Computed values

## RaF2 (Fm-3m), (110) surface, 6.7 Å film
TASK results
remark: doubtful: the result may have an error that comes from the set-up or the analysis
theoretical smallest direct gap: 6.299 eV

## triclinic SrAg2SnS3Se (P1), neutral sulfur self-interstitial (S_i), 32-atom supercell, referenced to the pure elements
PBEsol results
formation energy: 0.89 eV

## WTe2 (Pmn21)
r2SCAN+D3(BJ) results
formation energy: -0.11 eV/atom
lab value: formation enthalpy -38 kJ/mol (single crystal, 298.15 K, fluorine combustion calorimetry)

## triclinic Si5Ge3O16 (P1)
HSE06 results
theoretical band gap: 6.47 eV

## Ba2Mg4GaSn3 (P-4m2), neutral Ba interstitial, 30-atom cell, from the pure elements
SOGGA11 results
remark: doubtful: it includes the strain energy of another functional's geometry
formation energy: 2.45 eV

## trigonal LiTl2GaF6 (P-3m1)
LDA results
remark: doubtful: it includes the strain energy of another functional's geometry
formation energy: -2.57 eV/atom

## SrCu2O3 (Cmmm), Ni substituting for Cu, 1 in 12
r²SCAN results
spin polarisation near the Fermi level: -7.48 %

## LaNiCuSi2, (100)-oriented film, approximately 8 Å thick, indexed in the ordered unit cell, with Zn on the outermost Cu sites
PBEsol+DMFT results
largest lasting moment of a d shell in the paramagnet: 0.060 μB
largest instantaneous moment of a d shell: 0.991 μB
mass enhancement of the quasiparticles: 1.067

## trigonal NaNiO6I (P312), neutral vacant oxygen site (Va_O), 27-atom supercell, referenced to the pure elements
LDA results
remark: doubtful: it includes the strain energy of another functional's geometry
formation energy: 1.30 eV

## CrPd2Au6 (C2/m), (010) surface, 6.0 Å film
WC results
remark: not the ground state
magnetic moment: 0.49 μB/atom

## trigonal Ba2Sr7 (P-3m1), (0001)-oriented surface, 12.3 Å thin film
WC results
remark: doubtful: it includes the strain energy of another functional's geometry
surface energy: 0.65 J/m2

## monoclinic BaSrAl2Nb2O10 (C2)
r²SCAN results
hole mass (harmonic mean over directions): 2.201 m_e
energy of mixing from SrAlNbO5 and BaAlNbO5 in the C2/c structure: -0.770 meV/atom

## cubic HfAuIn (F-43m), substitutional silver impurity at the gold site (Ag_Au), 1 of 16 replaced
rev-vdW-DF2 results
remark: doubtful: it includes the strain energy of another functional's geometry
substitution energy: 1.50 eV

## hexagonal Sc8Te (P-62m), (10-10)-oriented surface, 7.2 Å thin film
LDA results
remark: doubtful: it includes the strain energy of another functional's geometry
surface energy: 1.58 J/m2

## triclinic Si4SeS3 (P1)
HSE06 results
hole mass (harmonic mean over directions): 0.455 m_e

## HgZn2S3 (Cmc21), (110) surface, 7.6 Å film
HSE12 results
theoretical smallest direct gap: 3.156 eV

## tetragonal magnesium acetylide (P42/mnm), (110)-oriented surface, 11.1 Å thin film
LDA results
ionization potential: 6.55 eV

## tetragonal Fe2PtAl3 (P4/mmm), neutral vacant iron site (Va_Fe), 24-atom host supercell
PBEsol results
mean outward shift of the defect site's first shell of neighbours: -0.005 Å
largest shift of a host atom: 0.039 Å

## monoclinic Ba2SiSe2S3 (Cm)
PBEsol results
remark: doubtful: the cell and its end members may not have kept one structure
energy of mixing from Ba2SiSe5 and Ba2SiS5 in the Cm structure: -18.48 meV/atom

## Ti2NbCo3 (Imma), (001) surface, 11.7 Å film
PBEsol results
density of states within about 0.2 eV of the Fermi level: 0.941 states/eV per atom

## GaAs (P42/mnm)
r2SCAN+D3(BJ) results
volume: 23.7 Å³/atom
lab value: GaAs (F-43m): volume 22.59 Å³/atom (diffraction)

## Ca2AgIn (Pmma)
HSE06 results
theoretical band gap: 0.00 eV

## monoclinic ZrSeTe (Cm), substitutional arsenic impurity at the tellurium site (As_Te) (site 1 of 4), 1 of 12 replaced
HSE06+D3(BJ) results
substitution energy: 1.15 eV

## C38-type manganese aluminum germanide, substitutional indium impurity at the aluminum site (In_Al), 1 of 8 replaced
LDA results
density of states within about 0.4 eV of the Fermi level: 0.638 states/eV per atom
spin polarisation near the Fermi level: -29.91 %
net spin moment of the cell: 15.84 μB
largest spin moment on one atom: 2.029 μB